VAlO3 (R32) (+1.5% biaxial strain in the (0001) plane) was studied in AM05 (remark: doubtful: the average over energy may be far from the value at the Fermi level itself, and can even change the other way), where its near-Fermi-level density of states (DOS, window half-width ≈ 0.2 eV) equals 0.482 states/eV per atom.

Within WC, In2ZnCoLi4 (R3m, #160) ((10-10) biaxial strain, ε∥ = +1.6%, ε⊥ = 0) is found to have a near-Fermi-level density of states (DOS, window half-width ≈ 0.2 eV) of 0.475 states/eV per atom, a strain energy of 3.745 meV/atom and a mean in-plane normal stress in the tension-positive convention of 2.199 GPa.

Within PBEsol, TiRu (Pm-3m) (on the lattice of HfRu) is found to have a near-Fermi-level density of states (DOS, window half-width ≈ 0.2 eV) of 0.263 states/eV per atom, a Fermi-surface average of vF of 6.119 10⁵ m/s, an isotropic shear modulus μ (Hill approximation) of 71.70 GPa, an aggregate Young's modulus Y (VRH) of 176.8 GPa, a c11 of 262.3 GPa and a c12 of 34.07 GPa.

ZrSi3O8 (P3) (+1.6% uniaxial strain along [0001]) was studied in PBE, where its strain energy equals 1.931 meV/atom and its longitudinal stress in uniaxial tension (+) or compression (−) equals 2.142 GPa.

Within PBE, a 2D sheet of GeS (remark: doubtful: it relaxed to a cell whose proportions differ from the given one's by over 8%) is found to have a theoretical energy band gap of 1.70 eV.

Within PBE, PtSTe (P-6m2) is found to have a theoretical energy band gap of 0.00 eV.

Au2Zr (I4/mmm, #139) was studied in PBEsol, where its mean atomic volume equals 18.2 Å3/atom.

Ga2CdO4 (Cc, #9) was studied in LDA, where its conduction-band effective mass equals 0.20 m_e.

GaAl5Sb3As3 (P3m1) was studied in PET-OMat-S (machine-learned potential), where its formation energy per atom equals -0.26 eV per atom.

Hf2CaBaO6 (Pmm2, #25) was studied in PW91 (remark: doubtful: it includes the strain energy of another functional's geometry), where its formation energy per atom equals -3.33 eV per atom.

Within LDA, Mo2W (P-3m1, #164) (+0.5% (0001) biaxial strain) is found to have a near-Fermi-level density of states (DOS, window half-width ≈ 0.2 eV) of 0.575 states/eV per atom, a Fermi-surface average of vF of 7.549 10⁵ m/s, a strain energy of 1.025 meV/atom and a mean in-plane normal stress in the tension-positive convention of 2.234 GPa.

Within r2SCAN, CrVB7C (Pm, #6) (+2.25% (001) biaxial strain) is found to have a near-Fermi-level density of states (DOS, window half-width ≈ 0.2 eV) of 0.134 states/eV per atom.

WTe3O12 (Pmm2, #25) was studied in LDA, where its mean atomic volume equals 11.2 Å3/atom.

A 2D sheet of HfS2 was studied in r2SCAN, where its minimum optical phonon frequency ω_min at the Γ point (imaginary modes negative) equals 153.2 cm-1.

MgTiGeO5 (Amm2) (+1.2% biaxial strain in the (010) plane) was studied in PBEsol, where its d_max from Mg to its first coordination shell equals 2.284 angstrom and its out-of-plane strain ε⊥ for the (010) orientation equals -1.118 %.

Within AM05, Sc3In5N8 (P-42m, #111) (remark: doubtful: it includes the strain energy of another functional's geometry) is found to have an energy relative to the ordered Cmm2 structure of 3.445 meV/atom.

Na2Rb3Br5 (I4/mmm, #139) was studied in r2SCAN+D3(BJ), where its theoretical Eg^dir equals 4.617 eV.

Within SevenNet-0 (machine-learned potential), Pt2Ni2SiGe3 (Pm) (-1.5% biaxial strain in the (010) plane) is found to have a strain energy of 1.395 meV/atom and a mean in-plane normal stress in the tension-positive convention of -1.062 GPa.

Within rSCAN, high-temperature tetragonal NbPO5 (starting from the P4/nmm structure) is found to have a theoretical Eg^dir of 4.003 eV.

Sr2MgWO6 (Fm-3m) was studied in HSE06, where its theoretical energy band gap equals 4.11 eV. As measured, Sr2MgWO6 (I4/m) has an optical gap of 3.6 eV (at room temperature, from the onset of optical absorption).

Within HSE06@PBE, K2TaSbO6 (P4/mmm) (at 10 GPa) is found to have a theoretical energy band gap of 2.77 eV.

PbCd4Se5 (Imm2) (-0.75% biaxial strain in the (010) plane) was studied in WC, where its theoretical Eg^dir equals 1.397 eV.

Within LDA, trigonal Se (P3_221, #154) (ε_[11-20] = -2.25%, uniaxial) (remark: doubtful: it relaxed to a cell whose proportions differ from the given one's by over 8%) is found to have a mean atomic volume of 23.3 Å3/atom. When unstrained Se (P3221) is measured, the volume is 27.10 Å³/atom (diffraction).

westerveldite (FeAs) (-1.6% (001) biaxial strain) was studied in PBEsol, where its a equals 5.297 angstrom, its unit-cell edge length b equals 3.167 angstrom, its unit-cell edge length c equals 6.042 angstrom, its ρ equals 8.569 g cm⁻³, its mean nearest-neighbour distance equals 2.293 angstrom and its shortest As–neighbor distance in the first coordination shell equals 2.293 angstrom. When FeAs (orthorhombic MnP-type, Pnma) is measured, a = 5.442, b = 3.373, c = 6.028 Å (300 K, Pnma setting, diffraction, on the paper's own axes). When unstrained FeAs (Pnma) is measured, the density is 7.85 g/cm³ (300 K).